Calculated properties

Compound, Space group, Method, Bulk modulus [GPa], experimental value
Na2ZnAlF7, Imma, r²SCAN, 71, -
HoNiGa, #62, r²SCAN, 102, -
Ca3Fe2Zr2SiO12, #142, r2SCAN+U, 128, -
zinc orthotitanate (Zn2TiO4), #74, r²SCAN, 177, "Zn2TiO4 (alloy, Fd-3m): bulk modulus 162 GPa (synchrotron XRD in a diamond-anvil cell)"
Ca2Pd4Ge3As, #115, r²SCAN, 98, -
Mg2CoB6, Pbam, r²SCAN, 189, -
LaSc(BO3)2, #148, r²SCAN, 144, -
Cu3Al2, #166, r²SCAN, 142, -
In7Te10, #155, r2SCAN+rVV10, 20, -
Cu3FeSe4, #215, r²SCAN, 35, -
ScZr2Ir2, #63, r²SCAN, 157, -
La6RhIr, #163, r²SCAN, 36, -
TaGa2Al, I4/mmm, r²SCAN, 141, -
Ti2Nb2VB6, #65, r²SCAN, 255, -
NdCoSi2, #63, r²SCAN, 125, -
Zr2Ni3Sn2, #160, r²SCAN, 141, -
cubic magnesium arsenide, #206, r²SCAN, 54, -
KScH2As2O8, C2/c, r²SCAN, 48, -
Mg3PtZn, #59, r²SCAN, 69, -
Sc8RuIr2, #12, r²SCAN, 94, -
dioptase (CuSiO3·H2O), -, r²SCAN, 100, -
Sc6CuGa5, #65, r²SCAN, 86, -
RbCr5Te8, #12, r2SCAN+rVV10, 40, -
MgZn2F6, #162, r²SCAN, 106, -
K2Cu2ThS4, #12, r²SCAN, 41, -
Pb3SI3Br, #11, r2SCAN+rVV10, 23, -
sodium hexachlororhodate(III) (Na3RhCl6), #163, r²SCAN, 23, -
CaScPd2, #123, r²SCAN, 79, -
CsMgAuS2, Cmme, r2SCAN+rVV10, 28, -
ThGa2, #141, r²SCAN, 103, -
Au8In3, #12, r²SCAN, 104, -
Sc3AgIn2, P4/mmm, r²SCAN, 77, -